Compound  Space group  measured  Theory  Remark  Result
Cd4Ga2O7  P63/mmc  -  HSE06 hybrid DFT  -  calculated least direct gap 0.79 eV
GeSe2  Fdd2  GeSe2 (P21/c): band gap = 2.5 eV (crystalline), band gap = 2.74 eV (at an unstated temperature); GeSe2 (orthorhombic): density = 4.345 g/cm³  HSE06+D3  -  calculated least direct gap 2.52 eV; calculated band gap with spin-orbit coupling 2.40 eV; density 4.58 g/cm³; energy above competing phases 20 meV/atom
ScAl3N4  Cm  -  HSE06 hybrid DFT  -  calculated least direct gap 5.11 eV
RbSn3As3  Pnma  -  r²SCAN+rVV10  -  calculated least direct gap 0.95 eV
Y3VO6  R-3  -  HSE06 hybrid DFT  -  calculated least direct gap 3.11 eV; calculated band gap with spin-orbit coupling 3.09 eV
Cu2MgSiSe4  Pmn21  -  HSE06 hybrid DFT  -  calculated least direct gap 2.10 eV
PmAg3Te3  R-3  -  HSE06 hybrid DFT  4f levels left out  calculated least direct gap 1.82 eV; calculated band gap with spin-orbit coupling 1.53 eV
tetragonal PbTiO3  -  -  HSE06 hybrid DFT  -  calculated least direct gap 3.56 eV
Mn3V2O8  Cmce  -  HSE06 hybrid DFT  -  calculated least direct gap 3.07 eV
Rb2Cd2Si2O7  P-31m  -  HSE06 hybrid DFT  -  calculated least direct gap 4.80 eV
Ba7Mo4O19  C2/m  -  HSE06 hybrid DFT  -  calculated least direct gap 3.69 eV; density 6.16 g/cm³; energy above competing phases 17 meV/atom
Sr4Se3S  R-3m  -  r²SCAN+rVV10  -  calculated least direct gap 3.16 eV
LaMoN3  C2/c  -  HSE06 hybrid DFT  -  calculated least direct gap 3.10 eV
Bi2TiO5  Cmc21  -  HSE06 hybrid DFT  -  calculated least direct gap 3.92 eV
wolframite-type MgWO4  P2/c  band gap = 4.06 eV (wolframite, monoclinic)  HSE06 hybrid DFT  -  calculated least direct gap 4.93 eV
NaScHfO4  Pmc21  -  HSE06 hybrid DFT  -  calculated least direct gap 5.83 eV; calculated band gap with spin-orbit coupling 5.83 eV
Cu2MgSnSe4  I-42m  density = 5.188 g/cm³ (tetragonal, polycrystal, directly measured)  HSE06 hybrid DFT  -  calculated least direct gap 1.04 eV; density 5.01 g/cm³; energy above competing phases -4 meV/atom
cristobalite-type BPO4  I-4  density = 2.81 g/cm³  r²SCAN0  -  calculated least direct gap 11.02 eV; density 2.81 g/cm³; energy above competing phases -200 meV/atom
KBaYB6O12  R3  -  HSE06 hybrid DFT  -  calculated least direct gap 7.14 eV
Ag2HgSnTe4  I-42m  -  HSE06+D3  -  calculated least direct gap 0.38 eV; calculated band gap with spin-orbit coupling 0.13 eV; density 6.75 g/cm³; energy above competing phases 47 meV/atom
Ba4GeAs4  P-43n  -  HSE06 hybrid DFT  -  calculated least direct gap 1.47 eV; calculated band gap with spin-orbit coupling 1.36 eV
Hg2SnSiP4  I-4  -  HSE06 hybrid DFT  -  calculated least direct gap 1.20 eV; calculated band gap with spin-orbit coupling 1.19 eV; density 6.03 g/cm³; energy above competing phases 7 meV/atom
InNbO3  R-3  -  HSE06 hybrid DFT  -  calculated least direct gap 2.75 eV; calculated band gap with spin-orbit coupling 2.23 eV; density 4.46 g/cm³; energy above competing phases 53 meV/atom
Nd3NSe3  Pnma  -  HSE06 hybrid DFT  4f levels left out  calculated least direct gap 1.70 eV; calculated band gap with spin-orbit coupling 1.64 eV
CrVO4-type InPO4  -  band gap = 4.5 eV (orthorhombic)  HSE06 hybrid DFT  -  calculated least direct gap 4.75 eV; calculated band gap with spin-orbit coupling 4.46 eV
Ag2ZnGeTeS3  Cm  -  HSE06 hybrid DFT  -  calculated least direct gap 1.10 eV
RbAg2AsS4  I-42m  -  HSE06 hybrid DFT  -  calculated least direct gap 2.49 eV; calculated band gap with spin-orbit coupling 1.88 eV; density 4.19 g/cm³; energy above competing phases -7 meV/atom
ZnV4(PO4)6  P-1  -  r²SCAN+U  -  calculated least direct gap 1.20 eV
CeTh3O8  R-3m  -  HSE06 hybrid DFT  -  calculated least direct gap 3.74 eV; calculated band gap with spin-orbit coupling 3.53 eV; density 9.43 g/cm³; energy above competing phases 7 meV/atom
CuMg2InSe4  Cm  -  r²SCAN+rVV10  -  calculated least direct gap 0.25 eV
PtSeO4  P42/m  -  HSE06 hybrid DFT  -  calculated least direct gap 3.72 eV
K2SiP2  Ibam  -  HSE06 hybrid DFT  -  calculated least direct gap 2.56 eV; density 2.05 g/cm³; energy above competing phases -113 meV/atom